Calculated properties

Experiment gives TiTe2 (P-3m1) a volume of 26.76 Å³/atom (diffraction). At the r2SCAN+rVV10 level, titanium ditelluride (P6$_3$/mmc, hexagonal) shows a volume of 27 Å³/atom.

At the SevenNet-l3i5 (machine-learned potential) level, MnBeZn2O4 (I-42m) (on the lattice of MgBeZn2O4) shows a lowest optical phonon at the zone centre (negative if imaginary) of 134.4 cm⁻¹.

At the SevenNet-0+D3(BJ) (machine-learned potential) level, Pb$_3$SrNb$_2$O$_9$ (P$\bar{3}$m1, trigonal) shows a lowest optical phonon at the zone centre (negative if imaginary) of -158.7 cm⁻¹.

According to DFT-PBEsol, zinc blende beryllium selenide has a volume of 17 Å³/atom.

At the DFT-r2SCAN level, Sc$_2$NiZn (Amm2, orthorhombic) (remark: without LO-TO splitting) shows a highest zone-center phonon frequency of 260 cm-1.

At the DFT-PBEsol level, ordered Mg$_{0.5}$Zn$_{0.5}$O (P$\bar{6}$m2, hexagonal) (at 3 GPa) shows a lowest optical phonon at the zone centre (negative if imaginary) of 198.8 cm⁻¹, a mean lattice thermal conductivity at 300 K of 31.53 W/(m K), a lattice thermal conductivity across the c axis at 300 K of 25.25 W/(m K), a lattice thermal conductivity along the c axis at 300 K of 44.09 W/(m K) and a mean lattice thermal conductivity at 300 K with a single isotope of each element of 32.98 W/(m K).

At the DFT-HSE06 level, NbZrMo$_4$ (F$\bar{4}$3m, cubic) (remark: without LO-TO splitting) shows a highest zone-center phonon frequency of 351 cm-1.

At the WC level, KRbNa2S2 (P4mm) shows an elastic constant C13 of 18.90 GPa, an elastic constant C33 of 40.06 GPa, an elastic constant C44 of 11.18 GPa, a Poisson's ratio (Hill average) of 0.277, a longitudinal speed of sound in a polycrystal of 4.146 km/s and a transverse speed of sound in a polycrystal of 2.301 km/s.

According to PET-OMat-S+D3(BJ) (machine-learned potential), CuF3 (C2/m) (-2.4% biaxial strain in the (001) plane, other dimensions held) has an energy relative to the unstrained cell of 6.341 meV/atom and a mean in-plane stress, positive in tension of -3.488 GPa.

At the DFT-HSE06 level, Li2HfZn2In (I4/mmm) (remark: doubtful) shows an energy of mixing from Li2HfZn3 and Li2HfIn3 in the P4/mmm structure of -3.061 meV/atom.

At the HSE06+BSE level, BaSnSb$_2$O$_8$ (P$\bar{3}$m1, trigonal) shows a binding energy of the lowest direct exciton of 0.721 eV and an energy of the lowest bright exciton of 2.484 eV.

According to r2SCAN+D3(BJ), HfSn$_2$S$_6$ (R$\bar{3}$, rhombohedral) (at 0.5 GPa) has a change in volume of -1.773 %.

At the TM level, In$_3$P$_2$Sb (I$\bar{4}$m2, tetragonal) shows a formation energy of -0.1 eV/atom.

At the DFT-HSE06 level, SrFePtP$_2$ (I$\bar{4}$m2, tetragonal) shows a formation energy of -0.6 eV/atom.

At the DFT-PBEsol level, PbF$_3$ (Fm$\bar{3}$m, cubic) shows a calculated smallest direct gap of 2.401 eV.

According to HSE06+BSE, Li$_4$OI$_2$ (I4/mmm, tetragonal) has a refractive index at 589 nm with excitons of 2.177.

According to DFT-PBEsol, Ru$_2$Ir (P$\bar{6}$m2, hexagonal) (remark: without LO-TO splitting) has a highest zone-center phonon frequency of 266 cm-1.

At the r2SCAN-L level, Zr$_3$B$_4$ (Immm, orthorhombic) shows a formation energy of -0.8 eV/atom.

According to RPA@r2SCAN, Ta$_5$W (Cmmm, orthorhombic) has a formation energy of 0.0 eV/atom.

At the DFT-PBEsol level, LaMgNi$_2$Ga$_2$ (P$\bar{3}$m1, trigonal) shows a volume of 18 Å³/atom.

At the MS-PBEl level, Ta4Co3 (P6/mmm) shows a density of states within about 0.2 eV of the Fermi level of 0.833 states/eV per atom.

According to DFT (LDA), HfPdNi$_2$Ge$_2$ (P4mm, tetragonal) (+1% biaxial strain in the (001) plane) has a volume of 14 Å³/atom.

According to PET-MAD-S 1.6 (machine-learned potential), titanium nitride (+2% biaxial strain in the (111) plane) (remark: without LO-TO splitting) has a highest zone-center phonon frequency of 513 cm-1.

According to GLLB-SC, α-germanium telluride (R3m, rhombohedral) (-1% uniaxial strain along [1-100]) has a calculated smallest direct gap of 1.050 eV.